Simulation summary

Compound	Symmetry	Functional	Computed band-gap energy [eV]	lab value
Ba2O6SnZr	P4/mmm	HSE06	3.59	BaZr0.5Sn0.5O3 (alloy, Pm-3m): band gap 4.2 eV (UV-vis diffuse reflectance at room temperature)